DFT results

[MACE-MPA-0 (machine-learned potential)] CaCoSi₂O₆ pyroxene, -2% uniaxial strain parallel to [010]: cell volume per atom = 11.5 Å³/atom [experiment: unstrained CaCoSi2O6 (C2/c): volume = 11.09 Å³/atom (diffraction)]
[LDA] ordered W₀.₅Mo₀.₅Se₂ (P-6m2), under biaxial strain of +2% in the (0001) plane: cell volume per atom = 20.0 Å³/atom
[LAK] K₂SnGeO₄ (C2): cell volume per atom = 17.4 Å³/atom
[PET-MAD-S 1.6 (machine-learned potential)] PbBaZr₂O₆ (P4/mmm): cell volume per atom = 14.6 Å³/atom
[r²SCAN] HfSiC₂ (P3m1), +2% uniaxial strain parallel to [0001]: cell volume per atom = 13.2 Å³/atom
[GGA-PBE] MnCu₅ (P2/m), +0.75% uniaxial strain parallel to [001]: cell volume per atom = 12.4 Å³/atom
[PET-MAD-S 1.6 (machine-learned potential)] ordered CdS₀.₆Se₀.₄ (R3m), under biaxial strain of +1% in the (0001) plane: cell volume per atom = 27.0 Å³/atom
[LDA] Ba8NBi4F (C2/m), +1% uniaxial strain along [001]: cell volume per atom = 36.3 Å³/atom
[PET-OMat-S (machine-learned potential)] V₂TaNbO₈ (Imm2), -2.4% uniaxial strain parallel to [010]: cell volume per atom = 11.4 Å³/atom
[WC] Na₂CoGeO₄ (Pmn2₁), AFM, alternating (001) planes: cell volume per atom = 13.4 Å³/atom [experiment: Na2CoGeO4 (Pc): volume = 13.38 Å³/atom (diffraction)]
[GGA-PBEsol] Ca7La (P-6m2): cell volume per atom = 39.7 Å³/atom
[r²SCAN] W₂NbAl₉ (P-1): cell volume per atom = 15.2 Å³/atom
[GGA-PBE] CuGaSe2 (Pmn21): cell volume per atom = 23.7 Å³/atom [experiment: CuGaSe2 (I-42d): volume = 21.76 Å³/atom (293 K, diffraction)]
[r2SCAN+D3(BJ)] LaOBiS₂ (P4/nmm): cell volume per atom = 22.7 Å³/atom
[GGA-PBEsol] CoNiO₂ (P4/mmm) (remark: not the ground state): cell volume per atom = 8.8 Å³/atom
[revPBE] Al3PAs2 (Imm2), -1% uniaxial strain along [100]: cell volume per atom = 22.9 Å³/atom
[PET-OMat-S (machine-learned potential)] GeSi₂N₄ (Cc), under biaxial strain of -0.75% in the (001) plane: cell volume per atom = 10.3 Å³/atom
[GGA-PBEsol] ScTaSbP (P-6m2): cell volume per atom = 19.2 Å³/atom
[PET-OMat-S+D3(BJ) (machine-learned potential)] CuIn₅S₄Se₄ (Cmm2), -3% uniaxial strain parallel to [010]: cell volume per atom = 25.4 Å³/atom
[PET-MAD-S 1.6 (machine-learned potential)] InGaNAs (P3m1), under biaxial strain of +2.4% in the (0001) plane: cell volume per atom = 19.6 Å³/atom
[GGA-PBE] Pb₂ZrTiO₆ (Amm2), under biaxial strain of -0.75% in the (001) plane: cell volume per atom = 14.6 Å³/atom
[GGA-PBE] Sr₂HfRuO₆ (P4/mcc), under biaxial strain of -1.2% in the (001) plane: cell volume per atom = 13.0 Å³/atom
[GGA-PBE] GaP (R-3m): cell volume per atom = 21.5 Å³/atom [experiment: GaP (F-43m): volume = 20.24 Å³/atom (diffraction)]
[LDA] eta2-AlCu (C2/m), under biaxial strain of -1.2% in the (001) plane: cell volume per atom = 13.1 Å³/atom [experiment: unstrained AlCu (C2/m): volume = 14.03 Å³/atom (diffraction)]